Calculations on rhombohedral cesium rhodium sulfide CsRhS₂ [R3m, No. 160] with HSEsol+SOC yield a mean atomic volume of 21.5 Å3/atom.
With r²SCAN, we obtain for tetragonal intermetallic CoNi₂Ga₃ [P4/mmm, No. 123] a unit-cell parameter a of 2.813 angstrom, a unit-cell edge length c of 8.937 angstrom, a volumetric mass density of 9.050 g/cm3 and a mean NN distance of 2.480 angstrom.
With r²SCAN, we obtain for rhombohedral ZnIn₂GeO₆ [R3, No. 146] (-0.8% uniaxial strain along [0001]) a mean atomic volume of 11.2 Å3/atom.
With r²SCAN+rVV10, we obtain for monoclinic WOF₄ [C2/c, No. 15] a volumetric mass density of 5.386 g/cm3, a mean NN distance of 1.802 angstrom, a unit-cell parameter a of 18.30 angstrom, a lattice parameter b of 5.580 angstrom, a unit-cell edge length c of 14.59 angstrom and an angle β between the conventional lattice vectors a and c of 114.0 °. Experimentally, WOF4 (phase not stated) has a density of 5.07 g/cm³.
Calculations on CoPt3 [Cmmm] with LDA yield a compression modulus of 289 GPa.
With HSE06, we obtain for monoclinic intermetallic CoAgCu₆ [P2/m, No. 10] a density of states N(E) averaged over approximately E_F ± 0.2 eV of 0.225 states/eV per atom, a degree of spin polarisation around E_F of -2.46 % and a largest local spin magnetic moment μ_spin of 2.328 μB.
With GLLB-SC, we obtain for Sc6TeO12 [R-3] a computed smallest valence-to-conduction band gap at the same k-point of 6.258 eV.
With r²SCAN, we obtain for tetragonal iron zinc silicide Fe₅Zn₄Si [P4/mmm, No. 123] (remark: doubtful: it includes the strain energy of another functional's geometry) an E_f of 0.04 eV atom⁻¹.
Calculations on RuFeIr6 [P4/mmm] with PET-OMat-S (machine-learned potential) yield a mean atomic volume of 14.1 Å3/atom.
With r²SCAN, we obtain for orthorhombic silver indium aluminum selenide Ag₃InAl₂Se₆ [I2₁2₁2₁, No. 24] an E_f of -0.67 eV atom⁻¹.
With rVV10, we obtain for C7H3ClN2O2 [P-1] (+0.75% biaxial strain in the (001) plane) a strain energy per atom of 0.081 meV per atom and a mean biaxial stress (tension positive) of 0.135 GPa.
Calculations on rhombohedral intermetallic BaNi₃ [R3̄m, No. 166] (+3% biaxial strain in the (0001) plane) with AM05 yield a computed VBM–CBM gap of 0.00 eV.
With WC, we obtain for hexagonal zirconium ruthenium silicide ZrRuSi [P6̄2m, No. 189] a density of states N(E) averaged over approximately E_F ± 0.2 eV of 0.472 states/eV per atom.
With r²SCAN, we obtain for Nb3Ru [P4/mmm] a mean atomic volume of 16.7 Å3/atom.
With HSE06, we obtain for orthorhombic ordered Cd₀.₂₅Hg₀.₇₅S₀.₂₅Te₀.₇₅ [Pmm2, No. 25] (on the lattice of ZnHg3STe3) a computed smallest valence-to-conduction band gap at the same k-point of 0.349 eV.
With r²SCAN, we obtain for tetragonal intermetallic HfZr₂Pt₄Bi₄ [I4̄2m, No. 121] (+2.25% shear strain between [100] and [001]) a strain energy per atom of 1.817 meV per atom and a stress in shear of 1.050 GPa.
Calculations on tetragonal strontium chromium tantalum oxide Sr₂CrTaO₆ [I4/m, No. 87] with r²SCAN (remark: not the ground state) yield a lowest photon energy hν with α ≥ 10 μm⁻¹ of 3.983 eV, a R(589 nm) of 15.59 %, a refractive index at 589 nm of 2.305, an extinction coefficient k at 589 nm of 0.000, a refractive index at 193 nm of 1.910 and an extinction coefficient k at 193 nm of 1.665.
With r²SCAN, we obtain for Mn2FePdNi2 [P3m1] a mean atomic volume of 12.8 Å3/atom.
With LDA, we obtain for cubic Cs₂KCoC₆N₆ [Fm3̄m, No. 225] an electron band mass of 4.31 m_e.
With r²SCAN+D3(BJ), we obtain for trigonal ordered Ge₀.₄Sn₀.₆S₀.₄Se₁.₆ [P3m1, No. 156] a volumetric mass density of 5.481 g/cm3, a mean NN distance of 2.620 angstrom, a unit-cell parameter a of 3.705 angstrom and an average of the 6 shortest interatomic distances from the Ge site of 2.568 angstrom.
With r²SCAN, we obtain for orthorhombic ordered Rb₂K₄Sb₀.₅As₀.₅Bi [Imm2, No. 44] (at 1 GPa) a computed smallest valence-to-conduction band gap at the same k-point of 0.478 eV.
With r²SCAN, we obtain for rhombohedral barium lithium phosphide BaLi₄P₂ [R3̄m, No. 166] an electron band mass of 0.46 m_e.
Calculations on Ag2Zn2AlGaTe6 [P1] with PET-OMAD-S+D3(BJ) (machine-learned potential) yield a mean atomic volume of 28.3 Å3/atom.
With PBEsol, we obtain for tetragonal intermetallic MgCdY₆Zn₄ [P4/mmm, No. 123] a stiffness matrix element C33 of 75.74 GPa, a stiffness matrix element C44 of 46.84 GPa, a Poisson's ratio (Voigt–Reuss–Hill average) of 0.274, a speed of sound (longitudinal, polycrystalline) of 4.276 km s⁻¹, a polycrystalline transverse sound velocity of 2.387 km s⁻¹ and a Debye temperature from elastic constants of 277.6 K.
Calculations on monoclinic Hf₂TiWNi₂Si₆ [Cm, No. 8] with HSE06 yield a computed VBM–CBM gap of 0.00 eV.
Calculations on trigonal lead cadmium sulfide PbCd₅S₆ [P3m1, No. 156] with PET-OMat-S (machine-learned potential) yield an E_f of -0.59 eV atom⁻¹.
Calculations on orthorhombic intermetallic AuCuAgSn [Ama2, No. 40] with PET-OMat-S (machine-learned potential) yield a mean atomic volume of 18.1 Å3/atom.
With HSE06, we obtain for tetragonal lithium zinc scandium oxide LiZn₂ScO₄ [I4̄2m, No. 121] (on the lattice of LiZn2GaO4) a computed VBM–CBM gap of 4.55 eV.
Calculations on rhombohedral cadmium lanthanum manganese oxide CdLa₂MnO₆ [R3, No. 146] (R3 order with 57% unlike pairs) with r²SCAN yield an electron band mass of 1.51 m_e.
Calculations on UV2 [Fd-3m] with PBEsol yield a computed VBM–CBM gap of 0.00 eV.
With MACE-MPA-0 (machine-learned potential), we obtain for tetragonal SrSnO₃ (-1.2% uniaxial strain along [110]) a mean atomic volume of 13.6 Å3/atom. In experiments on unstrained SrSnO3 (Pnma), the volume is 13.13 Å³/atom (diffraction).
Calculations on orthorhombic ruthenium palladium nickel boride RuPdNi₂B₂ [Fmm2, No. 42] with r²SCAN yield a longest Pd–neighbour distance in the first coordination sphere of 2.843 angstrom.